DFT results

When VNbTi2O8 (#47) (-0.5% biaxial strain parallel to (001)) is calculated with PET-OMat-S (machine-learned potential), the average volume per atom is 11.1 Å³/atom. When quartz (SiO2) (#154) is calculated with PBEsol, the softest optical mode frequency at q = 0 (negative if unstable) is 121.5 1/cm, the ⟨ε∞⟩ is 2.481, the zero-frequency electronic refractive index (directional average) is 1.575 and the Δn (ne − no) is 0.010. Experimentally, SiO2 (P3221) has an electronic permittivity of 2.4 (α-quartz), a refractive index of 1.54 (quartz, natural) and a size of the birefringence of 0.009 (quartz (amethyst), single crystal). When a nanosheet of ordered Sn0.5Ge0.5SSe is calculated with r2SCAN (remark: doubtful), the E_vac − E_CBM is 5.84 eV. When Sn2Ga3Ag3 (#25) is calculated with PET-OMAD-S (machine-learned potential), the formation energy is 0.03 eV atom⁻¹. When ordered K0.5Na0.5TaO3 (#123) is calculated with r2SCAN, the formation energy is -2.90 eV atom⁻¹. When antifluorite K2Se (Fm-3m) is calculated with PBEsol, the average electron effective mass is 0.31 m0. We ran LDA on Al2ScLaO6 (#123) and found that its bulk modulus B0 is 225 GPa. When Ti2PbSrO6 (#123) is calculated with PBE, the calculated minimum vertical band gap is 2.016 eV. When BiCsF4 (#166) (under +1.5% shear between [0001] and [1-100]) is calculated with LDA, the strain energy per atom is 0.286 meV/atom and the shear stress σs is 0.322 GPa. We ran PBE on SnTiBa2O6 (#123) and found that its average electron effective mass is 0.29 m0. We ran r2SCAN on Ti2BiLiO6 (#146) and found that its average electron effective mass is 1.66 m0. We ran PBEsol on Cu2Na2TeO6 (#12) (uniaxial [001] strain of +1.5%, laterally clamped) (remark: doubtful) and found that its average electron effective mass is 5.05 m0. We ran r2SCAN on CdTe (ε_biax = +1.5% in the (001) plane, all other strains zero) and found that its calculated E_gap is 1.03 eV. As measured, unstrained CdTe (zincblende, F-43m) has a band gap of 1.4 eV. We ran PBE on Hf4GeAlC2 (P-6m2) and found that its formation energy is -0.80 eV atom⁻¹. We ran PBE+U on VSeNbO6 (#46) and found that its unit-cell edge length a is 6.200 Å, its length of lattice vector b is 11.05 Å and its unit-cell edge length c is 7.594 Å. We ran PBEsol on ordered In0.75Ga0.25P (#38) (C2-ordered) and found that its formation energy is -0.23 eV atom⁻¹. We ran rev-vdW-DF2 on PbGeO2 (#8) and found that its average volume per atom is 17.5 Å³/atom. We ran PBEsol on AgCo2Ta (#123) (remark: doubtful) and found that its mean density of states in a window of roughly ±0.2 eV centred on EF is 0.156 states/eV per atom. When CdNa6Br8 (#225) is calculated with PBE+D3, the Hill shear modulus is 10.50 GPa, the Hill-averaged Young's modulus is 26.44 GPa, the elastic stiffness c11 is 38.51 GPa, the elastic stiffness c12 is 8.10 GPa and the elastic stiffness c44 is 8.17 GPa. We ran PBEsol on Ag3Sb (Pmmn) (+2% biaxial strain in the (010) plane) and found that its unit-cell edge length a is 4.893 Å, its length of lattice vector b is 5.793 Å, its unit-cell edge length c is 5.356 Å, its theoretical density is 9.741 g/cm3, its mean NN distance is 2.890 Å and its shortest center-to-vertex distance in the Sb coordination polyhedron is 2.898 Å. In experiments on Ag3Sb (Pmmn), a = 4.85, b = 5.99, c = 5.24 Å (diffraction, on the paper's own axes). In experiments on unstrained Ag3Sb (dyscrasite), the density is 9.74 g/cm³ (given as specific gravity). We ran LDA on Si2N2O (#36) (-2% biaxial strain parallel to (001)) and found that its unit-cell edge length a is 8.687 Å, its length of lattice vector b is 5.375 Å, its unit-cell edge length c is 4.851 Å, its theoretical density is 2.938 g/cm3, its mean NN distance is 1.652 Å and its shortest center-to-vertex distance in the N coordination polyhedron is 1.710 Å. In the lab, Si2N2O (Cmc21) shows a = 8.843, b = 5.473, c = 4.835 Å (on the paper's own axes). In the lab, unstrained Si2N2O (Cmc21) shows a density of 2.8 g/cm³ (theoretical (fully dense) density). When Ga2MgSiO6 (#187) is calculated with vdW-DF-C09, the formation energy is -2.19 eV atom⁻¹. We ran PBEsol on 1T-CrTe2 (#164) and found that its net magnetic moment μ is 0.81 μ_B/atom. Experiment gives it a saturation moment per atom of 0.5667 μB. When Al7P3As2Sb2 (#160) is calculated with SevenNet-0 (machine-learned potential), the average volume per atom is 23.9 Å³/atom.